Computed values

NaLiFe2P2 (P4mm, #99) was studied in PBEsol, where its lattice constant a equals 3.702 Å, its lattice constant c equals 6.449 Å, its density equals 3.825 g/cm³, its mean distance to the nearest neighbour equals 2.388 Å, its shortest distance from Na to its first shell of neighbours equals 2.875 Å and its longest distance from Na to its first shell of neighbours equals 3.702 Å. Within PBEsol, Cu2GeSe3 (Cc) is found to have a formation energy of -0.23 eV/atom. In experiments on it, the formation enthalpy is -170 kJ/mol (at 298 K, by electromotive force measurements). antifluorite sodium selenide was studied in PBEsol+D3(BJ)+SOC, where its theoretical smallest direct gap equals 1.883 eV. Within r2SCAN+D3(BJ), β-molybdenum ditelluride (uniaxial [010] strain of -1%) is found to have a density of states within about 0.4 eV of the Fermi level of 0.300 states/eV per atom, an energy relative to the unstrained cell of 0.525 meV/atom and a uniaxial stress, positive in tension of -0.702 GPa. Within PBEsol+U, Pb2SnTiO6 (P4mm, #99) is found to have a theoretical smallest direct gap of 2.172 eV. CuLi2F3 (Immm, #71) (under an applied pressure of 4.5 GPa) was studied in PBE+D3(BJ), where its hole mass (harmonic mean over directions) equals 2.518 m_e. Within SevenNet-0 (machine-learned potential), InAgSn2O6 (I-42m) is found to have a lowest optical phonon at the zone centre (negative if imaginary) of -201.8 cm⁻¹. AuAg2In (P3m1, #156) was studied in PBE (remark: without LO-TO splitting), where its highest zone-center phonon frequency equals 148 cm-1. Within PBE, NbWO4 (Cmmm, #65) (-0.8% equibiaxial strain in (100)) is found to have a density of states within about 0.2 eV of the Fermi level of 0.493 states/eV per atom, an energy relative to the unstrained cell of 2.620 meV/atom and a mean in-plane stress, positive in tension of -5.053 GPa. In4Ga3AlN8 (Pm, #6) was studied in PBE, where its theoretical band gap equals 0.39 eV. Within PBE, MnSnNBi (P3m1, #156) (remark: not the ground state) is found to have a density of states within about 0.2 eV of the Fermi level of 0.539 states/eV per atom, a mean Fermi velocity of 3.604 10⁵ m/s, a spin polarisation near the Fermi level of -1.28 % and a largest spin moment on one atom of 3.555 μB. Mg4Ta2Se9 (P-3c1, #165) was studied in HSE06@PBE, where its theoretical smallest direct gap equals 1.353 eV. Sn2GeSeTe2 (P-3m1) (-0.8% biaxial strain in the (0001) plane) was studied in PBE, where its theoretical band gap equals 0.00 eV. Within PBEsol, AlGaN2 (P3m1, #156) is found to have an elastic constant C33 of 376.4 GPa, an elastic constant C44 of 98.09 GPa, a Poisson's ratio (Hill average) of 0.259, a Vickers hardness (empirical estimate) of 16.96 GPa, a longitudinal speed of sound in a polycrystal of 8.532 km/s and a transverse speed of sound in a polycrystal of 4.868 km/s. Na2KBiF6 (Fm-3m, #225) was studied in PBEsol, where its hole mass (harmonic mean over directions) equals 1.699 m_e. Within PBEsol, GaAl2As3 (Imm2, #44) (under an applied pressure of 6 GPa) (remark: doubtful) is found to have a mean electron effective mass of 0.31 m_e. Within PBE, MgSn5O6 (Cm) (remark: doubtful) is found to have a mean electron effective mass of 0.44 m_e. FeB-type titanium monosilicide (Pnma, #62) (-3.6% uniaxial deformation along [100], cell otherwise fixed) was studied in LDA, where its mean distance to the nearest neighbour equals 2.436 Å, its shortest distance from Ti to its first shell of neighbours equals 2.505 Å and its longest distance from Ti to its first shell of neighbours equals 2.672 Å. Ga3AlAs3P (Amm2) was studied in r²SCAN, where its volume equals 22.1 Å³/atom. CaAl2ZrO6 (P4/mmm, #123) was studied in PW91, where its formation energy equals -3.16 eV/atom. GaAl4Sb5 (I-4, #82) was studied in PET-OMAD-S+D3(BJ) (machine-learned potential), where its elastic constant C44 equals 38.49 GPa. TaV2MoCN3 (P3m1, #156) (+2.4% equibiaxial strain in (0001)) was studied in PBE, where its density of states at the Fermi level equals 0.307 states/eV per atom, its energy relative to the unstrained cell equals 21.74 meV/atom and its mean in-plane stress, positive in tension equals 14.16 GPa. rock-salt cobalt(II) oxide (Fm-3m, #225) was studied in r²SCAN (remark: not the ground state), where its formation energy equals -0.96 eV/atom. In the lab, CoO (Fm-3m) shows a formation enthalpy of -239.3 kJ/mol (cubic, 298 K). Within PBEsol, CoNiGeSi (Pmc21, #26) (uniaxial [001] strain of -2%) is found to have a longest distance from Ge to its first shell of neighbours of 2.700 Å and a mean transverse strain of 0.999 %. Within GFN1-xTB (tight binding), Ag5FCl4 (I4/mmm, #139) (+3% biaxial strain parallel to (100), zero out-of-plane strain) is found to have an energy relative to the unstrained cell of 13.82 meV/atom and a mean in-plane stress, positive in tension of 3.097 GPa. Fe7Ru (P-6m2) was studied in PET-OMat-S (machine-learned potential), where its lowest optical phonon at the zone centre (negative if imaginary) equals 134.5 cm⁻¹. CdSe (Fm-3m) (started as rocksalt) was studied in PBE+D3(BJ), where its bulk modulus equals 69 GPa. Experiment gives CdSe (Fm-3m) a bulk modulus of 74 GPa (6-coordinate, high-pressure phase). Within GFN1-xTB (tight binding), Nb2WMoS8 (Pmm2, #25) (+3% equibiaxial strain in (010)) (remark: doubtful: it relaxed to a cell whose proportions differ from the given one's by over 8%) is found to have a volume of 17.3 Å³/atom. Within AM05, a 2D sheet of In2SeS (remark: without LO-TO splitting) is found to have a highest zone-center phonon frequency of 276 cm-1. BaCaTi2O6 (R3m, #160) was studied in PBEsol, where its density equals 5.058 g/cm³, its mean distance to the nearest neighbour equals 2.014 Å, its lattice constant a equals 5.535 Å, its lattice constant c equals 13.71 Å and its mean distance from the Ca site to its 12 nearest neighbours equals 2.793 Å. Within PBE, TaVO5 (Pmn21, #31) (+3% equibiaxial strain in (100)) is found to have a lattice constant a of 3.672 Å, a lattice constant b of 4.100 Å, a lattice constant c of 12.85 Å, a density of 5.353 g/cm³, a mean distance to the nearest neighbour of 1.781 Å and a shortest distance from Ta to its first shell of neighbours of 1.810 Å. Within r²SCAN, cuprite cuprous oxide is found to have a hole mass (harmonic mean over directions) of 0.440 m_e, a shear modulus (Hill average) of 6.01 GPa, a Young's modulus (Hill average) of 17.74 GPa, an elastic constant C11 of 137.5 GPa and an elastic constant C12 of 119.8 GPa. Measurements on it find a hole mass of 0.56 m_e, a shear modulus of 10.3 GPa (single crystal, ultrasonic), a Young's modulus of 30.1 GPa, a C11 of 116.5 GPa (pulse-echo) and a C12 of 108.6 GPa (cuprite, 293 K).